Simulation summary

r2SCAN predicts that Al replacing Zn (site 1 of 3) in MgZn₅O₆ (P2) (substituted fraction x = 1/10) has a lattice constant a of 4.549 Å, a lattice constant b of 4.575 Å, a lattice constant c of 7.196 Å, a mean distance from the doped site to its 4 nearest neighbours of 1.796 Å and a change in volume per atom of -0.121 %. PBEsol predicts that a (100) film of NiAl2 (about 13 Å thick ({111} on the underlying cubic axes)) has a lattice constant a of 2.798 Å, a lattice constant b of 4.454 Å, a mean distance to the nearest neighbour of 2.485 Å and a height between the outermost atoms of 11.18 Å. PBEsol predicts that Mg substituting for Fe in MnFe2Si (Fm-3m) (1 in 16) has a lattice constant a of 5.555 Å, a mean distance from the doped site to its 8 nearest neighbours of 2.474 Å and a change in volume per atom of 1.912 %. PBEsol gives Pt₃Ni₅ (C2/m) a lattice constant a of 11.05 Å, a lattice constant b of 2.640 Å and a lattice constant c of 8.678 Å. PBEsol gives Ag₂SiS₃ (P2₁/c) a lattice constant a of 6.498 Å, a lattice constant b of 6.540 Å, a lattice constant c of 13.07 Å and a β of the conventional cell of 117.5 °. r2SCAN gives Cr₄AlB₆ (Cmmm) a lattice constant a of 2.931 Å, a lattice constant b of 21.24 Å and a lattice constant c of 2.917 Å. r2SCAN gives melilite-type Ba₂CoGe₂O₇ a lattice constant a of 8.386 Å and a lattice constant c of 5.563 Å. In the lab, it shows a = 8.392, c = 5.561 Å (300 K, diffraction). r2SCAN gives W replacing Pt in Pt₂Al₃ (P3̄m1) (substituted fraction x = 1/18) a lattice constant a of 4.214 Å, a lattice constant c of 5.220 Å, a mean distance from the doped site to its 11 nearest neighbours of 2.694 Å and a change in volume per atom of 0.737 %.